Simulation summary

With PET-OMat-S (machine-learned potential), we obtain for TaTiNb4Si4 in P4/m, #83 an average volume per atom of 16 Å³ per atom.
With HSE06, we obtain for Ta5Pt3 in Cmmm, #65 a formation energy of -0.5 eV per atom.
With rev-vdW-DF2, we obtain for Sb4AlNAs4 in I-4 a theoretical VBM–CBM gap of 0.0 eV.
With r2SCAN+D3(BJ), we obtain for TiZr2S6 in C2/m, #12 a m_h* (harmonic average over directions) of 0.721 mₑ and a highest Γ-point phonon frequency of the simulation cell of 353.3 cm-1.
With HSEsol, we obtain for V2TaIr in P42/mmc, #131 a D(E) averaged from about 0.2 eV below to about 0.2 eV above E_F of 0.376 states/eV per atom.
With B3LYP, we obtain for ZrSi2C3 in Imm2, #44 (-1.2% (100) biaxial strain) a theoretical VBM–CBM gap of 1.6 eV.
With r2SCAN, we obtain for LiSbO2 in C2/c, #15 an average nearest-neighbor distance at the 6-coordinate Li site of 2.255 Å.
Calculations on BaAl2Zn2 in I4/mmm, #139 with PBEsol yield a D(E) averaged from about 0.2 eV below to about 0.2 eV above E_F of 0.427 states/eV per atom, a shear modulus (VRH average) of 37.33 GPa, a Young's modulus (Voigt–Reuss–Hill average) of 91.64 GPa, a second-order elastic constant C11 of 108.4 GPa, a second-order elastic constant C12 of 15.92 GPa and a second-order elastic constant C13 of 42.51 GPa.
With N12, we obtain for Fe3PdC in Pm-3m a lowest q = 0 optical phonon frequency ν_opt (minus sign if imaginary) of 126.2 cm-1.
With TM, we obtain for PdPtS2 in I4122, #98 an enthalpy of mixing ΔH_mix from the P42/mmc end members PtS and PdS of -1.347 meV per atom.
With LDA, we obtain for TaIrGe in F-43m, #216 ((110)-plane biaxial strain: +2.4%, cell clamped out of plane) a theoretical VBM–CBM gap of 0.8 eV. Experiment gives unstrained TaIrGe (cubic half-Heusler (LiAlSi-type), F-43m) a band gap of 1.64 eV (ceramic, 300 K, UV-vis diffuse reflectance).
Calculations on LiTiPdGa in F-43m, #216 with BEEF-vdW yield a m_h* (harmonic average over directions) of 1.058 mₑ, a shear modulus (VRH average) of 56.89 GPa, a Young's modulus (Voigt–Reuss–Hill average) of 145.8 GPa, a second-order elastic constant C11 of 143.2 GPa and a second-order elastic constant C12 of 94.92 GPa.
Calculations on In4AlGaP2As4 in Cm with HSE06 yield a lowest q = 0 optical phonon frequency ν_opt (minus sign if imaginary) of 48.37 cm-1.
Calculations on ScGe2 in Cmcm with PET-OMAD-S (machine-learned potential) (remark: without LO-TO splitting) yield a highest optical phonon frequency at Γ of 271 cm-1.
Calculations on Y2InCu3 in P4mm, #99 with mBEEF yield a theoretical VBM–CBM gap of 0.0 eV.
With LDA, we obtain for Sr2IrPtN2 in Pmmm, #47 a D(E) averaged from about 0.4 eV below to about 0.4 eV above E_F of 0.296 states/eV per atom.
Calculations on Ba2IrNi in R3m with r2SCAN+D3(BJ) yield a lowest q = 0 optical phonon frequency ν_opt (minus sign if imaginary) of 53.48 cm-1.
With PET-MAD-S 1.6+D3(BJ) (machine-learned potential), we obtain for B4PAsSb2 in Amm2, #38 a shear modulus (VRH average) of 107.2 GPa, a Young's modulus (Voigt–Reuss–Hill average) of 252.0 GPa, a Poisson's ratio (Voigt–Reuss–Hill average) of 0.176, an empirically estimated Vickers hardness of 16.18 GPa, a longitudinal acoustic velocity (polycrystalline average) of 7.077 km s⁻¹ and a speed of sound (shear waves, polycrystal) of 4.439 km s⁻¹.
Calculations on MnCd3Se4 in P-42m, #111 with DD-RSH-CAM yield a theoretical VBM–CBM gap of 2.1 eV.
With PBEsol, we obtain for HfRuSi in Pnma, #62 (remark: doubtful: the average over energy may be far from the value at the Fermi level itself, and can even change the other way) a D(E) averaged from about 0.4 eV below to about 0.4 eV above E_F of 0.460 states/eV per atom.
Calculations on VSe in P63/mmc with LDA (remark: not the ground state) yield a magnetic moment of 0.9 μB/atom.
With PBEsol, we obtain for Rb2GeF4Br2 in I4/mmm, #139 a m_h* (harmonic average over directions) of 3.405 mₑ, a shear modulus (VRH average) of 4.90 GPa, a Young's modulus (Voigt–Reuss–Hill average) of 13.27 GPa, a second-order elastic constant C11 of 29.59 GPa and a second-order elastic constant C12 of 8.12 GPa.
With r2SCAN+D3(BJ), we obtain for Bi4Se3 in R-3m, #166 a lowest q = 0 optical phonon frequency ν_opt (minus sign if imaginary) of 14.03 cm-1.
Calculations on RbK3Na2Sb2 in P3m1 with PBEsol yield a theoretical E_g (direct) of 0.409 eV.